First-principles data

At the LDA level, FeNiB2 in Amm2 shows a volume of 7.6 Å³/atom.
At the PBEsol level, GeHfO$_8$SiSn in Cmm2 (1:1 superlattice) shows a volume of 10.4 Å³/atom.
According to PET-MAD-S 1.6 (machine-learned potential), Cs4LiAgBi2 in Amm2 (2 + 2 superlattice) has a volume of 44.5 Å³/atom.
At the PET-OMat-S (machine-learned potential) level, Se$_4$SnZr in Cmmm shows a volume of 27.8 Å³/atom.
At the PET-OMat-S (machine-learned potential) level, CaLaPbSn$_5$ in Pmm2 (3:3 superlattice) shows a volume of 28.1 Å³/atom.
Measurements on CsPbBr3 (Pm-3m) find a volume of 40.45 Å³/atom (diffraction). At the PBEsol+D3 level, cubic cesium lead bromide in Pm$\bar{3}$m shows a volume of 39.0 Å³/atom.
At the SevenNet-0 (machine-learned potential) level, MgZnO2 in P-6m2 shows a volume of 11.6 Å³/atom.
When InNb3 (Pm-3n) is measured, the volume is 18.64 Å³/atom (diffraction). At the SevenNet-l3i5 (machine-learned potential) level, A15 InNb$_3$ shows a volume of 19.0 Å³/atom.
According to GFN1-xTB (tight binding), ordered In0.5Al0.25Ga0.25P in Pm (superlattice, 1/1 stacking) has a volume of 23.9 Å³/atom.
At the PBE level, GaN$_2$Sc in P4/mmm shows a volume of 10.8 Å³/atom.
According to PBE, AsBiCd$_4$Cl$_2$ in P3m1 (2:2 superlattice) has a volume of 33.4 Å³/atom.
At the PBE level, HfLaO$_6$RbZr in Cm (1:1 superlattice) shows a volume of 14.5 Å³/atom.
At the MACE-MPA-0 (machine-learned potential) level, Al3Ga3P4As2 in Cm (1 + 1 superlattice) shows a volume of 21.8 Å³/atom.
At the PBEsol level, BiGa$_2$In$_2$P$_2$Sb in P3m1 (1:1 superlattice) shows a volume of 27.6 Å³/atom.
When SiO2 (Fd-3m) is measured, the volume is 15.04 Å³/atom (diffraction). At the PBEsol level, SiO2 in Fd-3m shows a volume of 17.1 Å³/atom.
According to GFN1-xTB (tight binding), Al$_4$As$_3$Sb in P3m1 has a volume of 22.5 Å³/atom.
At the SevenNet-l3i5 (machine-learned potential) level, CoCu$_2$Pt$_2$RuTi$_2$ in Pmmm (2:2 superlattice) shows a volume of 13.8 Å³/atom.
According to PBE, Au$_3$CuSb$_2$Sn$_2$ in P2/m (1:1 superlattice) has a volume of 23.1 Å³/atom.
According to PBE, AlInPSb in P3m1 has a volume of 27.9 Å³/atom.
In the lab, Li2O7SrTa2 (I4/mmm) shows a volume of 11.83 Å³/atom (diffraction). According to MACE-MPA-0+D3(BJ) (machine-learned potential), Ruddlesden–Popper Li$_2$O$_7$SrTa$_2$ in I4/mmm has a volume of 12.0 Å³/atom.
In experiments on AlSb (F-43m), the volume is 28.86 Å³/atom (diffraction). At the PBE+D3(BJ) level, B3 aluminum antimonide shows a volume of 29.0 Å³/atom.
According to PBE, S$_2$ScTl in R$\bar{3}$m has a volume of 23.6 Å³/atom.
In experiments on SiSe2 (Ibam), the volume is 28.28 Å³/atom (diffraction). According to optB88-vdW, silicon diselenide in Ibam has a volume of 28.8 Å³/atom.
According to PET-OMat-S (machine-learned potential), In$_2$NaSr in Fm$\bar{3}$m has a volume of 30.3 Å³/atom.
At the PET-MAD-S 1.6 (machine-learned potential) level, Zn4TeSSe2 in P3m1 (2 + 2 superlattice) shows a volume of 23.3 Å³/atom.
At the PBE level, vanadium disulfide in I$\bar{4}$2d shows a volume of 25.2 Å³/atom.
At the PBEsol level, N$_2$WZr in P$\bar{6}$m2 shows a volume of 11.0 Å³/atom.
At the LDA level, Ge$_3$Si$_2$Sn in Imm2 shows a volume of 22.5 Å³/atom.
At the SevenNet-0 (machine-learned potential) level, Al$_2$As$_2$In$_2$PSb in Pmm2 (1:1 superlattice) shows a volume of 27.1 Å³/atom.
Experimentally, LaRhAs (I41md) has a volume of 21.84 Å³/atom (diffraction). According to PBEsol, LaRhAs in I41md has a volume of 21.4 Å³/atom.
Measurements on MoN (P63mc) find a volume of 10.01 Å³/atom (diffraction). At the r2SCAN level, molybdenum mononitride in P6$_3$/mmc shows a volume of 10.0 Å³/atom.
According to PBEsol, Al$_2$As$_3$Ga$_2$Sb in C2 has a volume of 24.2 Å³/atom.